Calculations on YScIn4N6 (Cm) with mBJ yield an effective mass of electrons of 0.42 m₀. With PBE+D3(BJ), we obtain for BiYO3 (Pmm2, #25) a volumetric mass density of 6.934 g/cm³, an avg. NN distance rNN of 2.252 Å, a cell length a of 3.568 Å, a unit-cell parameter b of 4.058 Å, a length of lattice vector c of 5.722 Å and a mean bond length between the Y site and its 6 nearest neighbours of 2.279 Å. Calculations on a nanosheet of BiOI (uniaxial Δa/a0 = +3% at fixed transverse dimensions, with a the shortest lattice vector) with GGA-PBE yield an ionization potential (IP) of 6.23 eV. Calculations on Mg2HfSnO6 (P4/mmm, #123) with GGA-PBE yield a formation energy from the elements of -2.04 eV atom⁻¹. With GFN1-xTB (tight binding), we obtain for 2H-AlP (uniaxial strain ∥ [1-100]: -2%) a lowest zone-center optical phonon frequency (negative if imaginary) of 91.73 1/cm. Calculations on ordered W0.6Mo0.4 (Fmmm, #69) with GGA-PBEsol yield a density of states N(E) averaged over approximately EF ± 0.2 eV of 0.514 states/eV per atom. Calculations on Cu3SbSe4 (I-42m, #121) with GGA-PBE yield a density of states N(E) averaged over approximately EF ± 0.2 eV of 0.368 states/eV per atom. With GGA-PBE, we obtain for NbC (P6_3/mmc, #194) (cell parameters taken from NbN) an avg. NN distance rNN of 2.214 Å and a mean bond length between the C site and its 6 nearest neighbours of 2.214 Å. With PET-MAD-S 1.6 (machine-learned potential), we obtain for CsRbSnF6 (P3m1) (+1% biaxial strain in the (10-10) plane) an average volume per atom of 18.3 Å^3/atom. With PBE+D3(BJ), we obtain for P-AuBr (uniaxial strain ∥ [100]: -1.5%) an average volume per atom of 27.1 Å^3/atom. As measured, unstrained AuBr (P42/ncm) has a volume of 28.02 Å³/atom (diffraction). With r²SCAN, we obtain for antiperovskite Ti3AlN a volumetric mass density of 4.394 g/cm³, an avg. NN distance rNN of 2.229 Å, a cell length a of 4.117 Å and a mean bond length between the N site and its 6 nearest neighbours of 2.058 Å. Measurements on Ti3AlN (Pm-3m) find a = 4.112 Å (cubic). With GGA-PBEsol, we obtain for LiNbS3 (R-3) (+1.5% uniaxial strain along [1-100]) a calculated VBM–CBM gap of 0.90 eV. With GGA-PBEsol, we obtain for TiRuIrAl (P4mm, #99) (+2.4% equibiaxial strain in (110)) a calculated VBM–CBM gap of 0.00 eV. Calculations on Li4PbN2 (I41/amd) with MACE-MPA-0 (machine-learned potential) (remark: without LO-TO splitting) yield an ω_max(Γ) of 751 1/cm. Calculations on PbSiGe2 (P3m1, #156) (-2% equibiaxial strain in (11-20)) with GGA-PBEsol yield a cell length a of 4.114 Å, a length of lattice vector c of 13.59 Å, a volumetric mass density of 6.226 g/cm³, an avg. NN distance rNN of 2.478 Å, a minimum first-shell distance around Pb of 2.597 Å and a longest Pb bond length in the first coordination shell of 2.693 Å. Calculations on orthorhombic BaTiO3 (-2.4% equibiaxial strain in (001)) with PET-MAD-S 1.6+D3(BJ) (machine-learned potential) yield an average volume per atom of 12.4 Å^3/atom. In the lab, unstrained BaTiO3 (Amm2) shows a volume of 12.87 Å³/atom (diffraction).